Calculated properties

| compound | symmetry | case | functional | result | measured |
|---|---|---|---|---|---|
| Pd₂GaS₃ | Cm | - | MACE-MPA-0 (machine-learned potential) | Voigt–Reuss–Hill shear modulus 19.10 GPa; E_VRH 52.23 GPa; ν (Hill average) 0.367; longitudinal sound speed in the polycrystalline material 4.106 km s⁻¹; transverse wave speed cT in a polycrystalline solid 1.879 km s⁻¹; Debye temperature (elastic) 234.7 K | - |
| KBaAs | F-43m | on the lattice of KBaSb | PET-MAD-S 1.6+D3(BJ) (machine-learned potential) | longitudinal sound speed in the polycrystalline material 2.853 km s⁻¹; transverse wave speed cT in a polycrystalline solid 1.707 km s⁻¹; Debye temperature (elastic) 157.5 K | - |
| Ba₄Cu₄TeSSe₄ | P1̄ | - | r2SCAN | electron band mass 0.30 m₀ | - |
| TiPt8 | I4/mmm | +0.5% uniaxial strain along [001] | r2SCAN | lattice parameter along the a axis 8.343 Å; length of lattice vector c 3.935 Å; density 19.51 g/cm³; nearest-neighbor distance averaged over all atoms 2.726 Å; shortest Ti nearest-neighbour distance 2.743 Å; longest Ti–neighbour distance in the first coordination sphere 2.744 Å | unstrained TiPt8 (I4/mmm): a = 8.312, c = 3.897 Å (diffraction) |
| CaIrGaSn | Cmc21 | at 2 GPa | HSE06 | volume per atom 20 A^3/atom | - |
| MnFe₈Pt | Cmmm | - | PET-OMat-S (machine-learned potential) | volume per atom 12 A^3/atom | - |
| Ti3Co3NiPtAl2 | Cm | -3.6% uniaxial strain along [010] | r2SCAN | volume per atom 13 A^3/atom | - |
| CCl₃F₃Si | C2/m | - | LDA | volume per atom 18 A^3/atom | volume = 21.24 Å³/atom (diffraction) |
| ordered Sc₂S₀.₅Te₂.₅ | C2/m | - | r2SCAN | calculated band gap Eg 0.0 eV | - |
| Ca₄ZnO₅ | I4 | (001) in-plane biaxial strain of +1.5% | r2SCAN | volume per atom 13 A^3/atom | - |
| NaYCo₄O₈ | F4̄3m | (001) in-plane biaxial strain of -3% | PET-OMat-S (machine-learned potential) | volume per atom 11 A^3/atom | - |
| KAgO₂ | Cmcm | - | SevenNet-l3i5 (machine-learned potential) | energy difference ΔE with respect to the Pmmm phase -26.39 meV/atom | - |
| Cr3Si-type Mo₃Al | - | (111) in-plane biaxial strain of +2.25% | r2SCAN | E_strained − E_unstrained 18.09 meV/atom; ⟨σ∥⟩ (tension positive) 8.409 GPa | - |
| K₃BiAs₆Se₁₂ | P3̄ | uniaxial [11̄00] strain of -1% | PBEsol | calculated band gap Eg 1.4 eV | - |
| Ni₅PdIn₂ | I4/mmm | - | WC | net spin moment 0.2 μ_B/atom | - |
| Mg₂Ge₅ZnO₈ | P4mm | pressurized to 1 GPa | rev-vdW-DF2 | 50th-percentile optical transition energy 5.042 eV | - |